DFT-PBEsol predicts that Au (-0.75% uniaxial strain parallel to [111]) has a N(E) within ~0.2 eV of EF of 0.284 states/eV per atom, a ⟨vF⟩ of 13.38 10⁵ m/s, a polarization-averaged intraband plasma energy of 8.962 eV, a free-carrier plasma energy in the ab plane of 8.971 eV, a ħω_p,c of 8.943 eV and a (ρλ)_avg over directions of 8.323 10⁻¹⁶ Ω m². As measured, unstrained Au (Fm-3m) has a plasma energy of 9 eV and a plasma energy of 8.45 eV (Drude fit to optical data).
DFT-PBEsol predicts that Al1 In5 P6 (R3) (remark: without LO-TO splitting) has a highest Γ-point phonon frequency of 398 cm-1.
DFT (LDA) gives CdZnPb2Sb4 (I-4) a N(E) within ~0.2 eV of EF of 0.091 states/eV per atom.
DFT-HSE06 gives As1 Br3 Sr3 (Pm3̄m) (remark: without LO-TO splitting) a highest Γ-point phonon frequency of 147 cm-1.
DFT-PBEsol predicts that Al1 Ga2 N2 P1 (P3m1) ((112̄0) biaxial strain, ε = +1%) has a computed band-gap energy of 0.00 eV.
r2SCAN+D3(BJ) predicts that Ag1 Ga1 Hg2 S4 (I4̄2m) has an average electron effective mass of 0.09 m_e.
DFT (LDA) predicts that Hf1 Ni1 Rh1 Sn1 (F4̄3m) has a lowest zone-center optical phonon frequency (negative if imaginary) of 72.29 cm-1.
DFT-HSE06 gives Ag1 Al8 Ti2 (P4/mmm) a computed band-gap energy of 0.00 eV.